Q: What does r2SCAN meta-GGA give for HfNiGe (10-10) (P63mc) (t_film = 10.6 Å)?
A: The surface energy per unit area is 2.38 J/m².

Q: What does N12 give for a neutral Pt vacancy (site 1 of 3) in Pt5PdGe2Si (Cm) (27-atom cell, from the pure elements) (remark: doubtful: it includes the strain energy of another functional's geometry)?
A: The formation enthalpy is 1.05 eV.

Q: What does DFT-LDA give for In3Ga2As5 (100) (C2) (t_film = 14.0 Å) (remark: doubtful: it includes the strain energy of another functional's geometry)?
A: The surface energy per unit area is 1.02 J/m².

Task: estimate the PET-OMat-S (machine-learned potential) result for Mn2AlSi (P4/mmm).
Answer: C44 97.14 GPa, Voigt-Reuss-Hill Poisson ratio ν_VRH 0.299, polycrystalline longitudinal sound velocity 6.827 km s⁻¹, polycrystalline transverse sound velocity 3.652 km s⁻¹ and θD^el 532.0 K

Q: What does DFT (PBEsol) give for iron carbide (Pnma)?
A: The net magnetic moment μ is 1.24 μ_B/atom.
Experiment gives it a saturation moment per atom of 1.2 μB (cementite, 291 K, average per Fe atom at 18 C).

Task: estimate the HSE06 hybrid DFT result for germanium replacing bismuth (GeBi) in ScTl2BiS4 (P2/m) (1 in every 4 substituted) (remark: doubtful: it includes the strain energy of another functional's geometry).
Answer: ΔE_sub 1.09 eV

Task: estimate the DFT (PBEsol) result for ScCo2Sn (P4/mmm).
Answer: C13 122.3 GPa, C33 202.7 GPa, C44 73.46 GPa, maximum spin magnetic moment on a single atom 0.519 μ_B, Voigt-Reuss-Hill Poisson ratio ν_VRH 0.305 and polycrystalline longitudinal sound velocity 5.396 km s⁻¹
In experiments on ScCo2Sn (Fm-3m), the ordered moment is 0.55 μB (for Co, magnetization at 5 K).

Q: What does r2SCAN meta-GGA give for hafnium replacing scandium (HfSc) in ScIn2N3 (P-3m1) (1 in every 4 substituted)?
A: The a-axis length is 3.270 Å, the unit-cell parameter c is 7.987 Å, the mean distance between the dopant and its 6 nearest neighbours is 2.238 Å and the change in average atomic volume is 1.058 %.

Task: estimate the DFT-LDA result for zinc orthostannate (110) (Cmmm) (t_film = 14.4 Å).
Answer: IP 6.91 eV
As measured, Zn2SnO4 (Fd-3m) has an ionisation energy of 7.94 eV.

Task: estimate the DFT-LDA result for GeSi3C (R-3m).
Answer: calculated bandgap energy 0.00 eV

Q: What does HISS give for TlFeBr4 (001) (Pnna) (t_film = 15.2 Å) (remark: not the ground state)?
A: The calculated bandgap energy is 3.41 eV.

Q: What does r2SCAN+D3(BJ) give for antimony replacing phosphorus (SbP) (site 3 of 4) in In5Ga3P4As4 (R3m) (1 in every 12 substituted)?
A: The ΔE_sub is 0.85 eV.